Computed values

TlAsS2 (P21/c), on the r2SCAN+rVV10 structure / CAM-B3LYP / calculated direct gap Eg^dir: 4.98 eV [observed: band gap 1.8 eV (lorandite)]
mullite-type BiMn2O5 / RPBE / second-order elastic constant C33: 228 GPa / second-order elastic constant C44: 65.7 GPa / second-order elastic constant C66: 59.1 GPa
pyrite-type As2Pt / rVV10 / longitudinal wave velocity vl: 4.75 km s⁻¹ / transverse elastic wave velocity: 2.77 km s⁻¹ / characteristic Debye temperature Θ: 338 K [observed: Debye temperature 325 K (approximate)]
Heusler MnNi2Sn / MS2 / mean atomic volume: 13 Å3/atom [observed: volume 13.85 Å³/atom (diffraction)]
monoclinic LaO4P / BLYP / calculated energy gap: 4.3 eV [observed: optical gap 8.0 eV (host exciton creation energy near 10 K)]
NaCl-type SYb / RPBE / formation energy from the elements: -2.0 eV per atom [observed: formation enthalpy -97.9 kcal/mol (298 K)]
calcite-type CCoO3 / vdW-DF3-opt2 / mean atomic volume: 9 Å3/atom [observed: volume 9.39 Å³/atom (diffraction)]
Nb2AlC MAX phase (P63/mmc) / vdW-DF3-opt2 (remark: the same as without the splitting, since it is a metal in vdW-DF3-opt2) / ω_max(Γ) with LO-TO splitting: 641 cm-1
zinc-blende InSb / MS2 / TO phonon frequency at Γ: 172 cm-1 [observed: zone-centre TO phonon 22.3 meV (zincblende)]
FeGdO3 (Pnma) / r2SCAN+D4 / calculated energy gap: 1.7 eV [observed: band gap 2.18 eV (powder, UV-vis diffuse reflectance)]
demicheleite-(I) (BiSI) (Pnma) / vdW-DF3-opt2 / mean atomic volume: 30 Å3/atom [observed: volume 29.62 Å³/atom (diffraction)]
ZrCl4 (P2/c) / LAK / formation energy from the elements: -2.2 eV per atom [observed: formation enthalpy -981 kJ/mol, or -2.03 eV/atom (298 K)]
As2BaMn2 (I4/mmm) / r2SCAN0 (remark: in its own antiferromagnetic order) / magnetic moment: 0.0 Bohr magnetons per atom
CrP4 (C2/c) / r²SCAN / longitudinal wave velocity vl: 7.30 km s⁻¹ / transverse elastic wave velocity: 4.56 km s⁻¹ / characteristic Debye temperature Θ: 574 K
GeIr (Pnma) / revPBE / formation energy from the elements: -0.3 eV per atom [observed: formation enthalpy -66.2 kJ/mol (by direct synthesis calorimetry)]
orthorhombic BaBr2 / BEEF-vdW / unit cell dimension a: 8.447 Å / length of lattice vector b: 5.100 Å / length of lattice vector c: 10.143 Å [observed: a = 8.276, b = 4.956, c = 9.919 Å (quoted from Brackett et al., on the paper's own axes)]
BaMnF4 (Cmc21) / r2SCAN+D3 / mean atomic volume: 16 Å3/atom [observed: volume 16.13 Å³/atom (296 K, diffraction)]
sphene (CaO5SiTi) (C2/c) / PBE, Reuss's bound, as under hydrostatic pressure / bulk elastic modulus: 116 GPa [observed: bulk modulus 131.4 GPa (titanite A2/a, isothermal, high-pressure A2/a phase, fit to data above 3.6 GPa, K' fixed at 4, high-pressure X-ray diffraction)]
L12 Au3Pd / PBEsol / mean atomic volume: 16 Å3/atom
RTP (O5PRbTi) / revPBE / unit cell dimension a: 13.276 Å / length of lattice vector b: 6.665 Å / length of lattice vector c: 10.752 Å [observed: a = 12.995, b = 6.518, c = 10.582 Å (diffraction, on the paper's own axes)]
P2S6Sn (R3), structure from r2SCAN with the rVV10 vdW correction / r2SCANh / calculated direct gap Eg^dir: 2.33 eV
Nd2O7Ti2 (P2_1) / HSE06 / formation energy from the elements: -3.4 eV per atom
CsYTe3O8 (R-3) / r2SCAN+D3 / formation energy from the elements: -1.9 eV per atom
Li2B4O7 (I41cd) / PBE0 / formation energy from the elements: -2.5 eV per atom [observed: formation enthalpy -804 kcal/mol (298 K)]
trippkeite As2CuO4 / optB88-vdW / rigidity modulus μ of the isotropic aggregate: 12.9 GPa / polycrystalline elastic modulus E: 34.3 GPa / isotropic Poisson's ratio: 0.335 / second-order elastic constant C11: 35.3 GPa / second-order elastic constant C12: 29.9 GPa / second-order elastic constant C13: 18.6 GPa
PtSe2 (P-3m1) / vdW-DF-cx / mean atomic volume: 20 Å3/atom [observed: volume 20.18 Å³/atom (diffraction)]
1T-ZrSe2 (P-3m1) / vdW-DF3-opt2 / unit cell dimension a: 3.757 Å / length of lattice vector c: 6.107 Å [observed: a = 3.798, c = 6.192 Å (hexagonal)]
trogtalite (CoSe2) / HSE06 / calculated energy gap: 0.0 eV [observed: band gap 0 eV (a metal, no gap)]
fluorite CeO2 / PBEsol / bulk elastic modulus: 192 GPa [observed: bulk modulus 202 GPa (cubic fluorite, high-pressure powder XRD)]
ordered scheelite-type Bi3FeMo2O12 / LDA / high-frequency dielectric constant: 6.98
zinc-blende CdSe (F-43m) / revTPSS / bulk elastic modulus: 48 GPa [observed: CdSe (P63mc): bulk modulus 53.2 GPa (ultrasonics)]
half-Heusler CoSbTi / vdW-DF-cx / mean atomic volume: 17 Å3/atom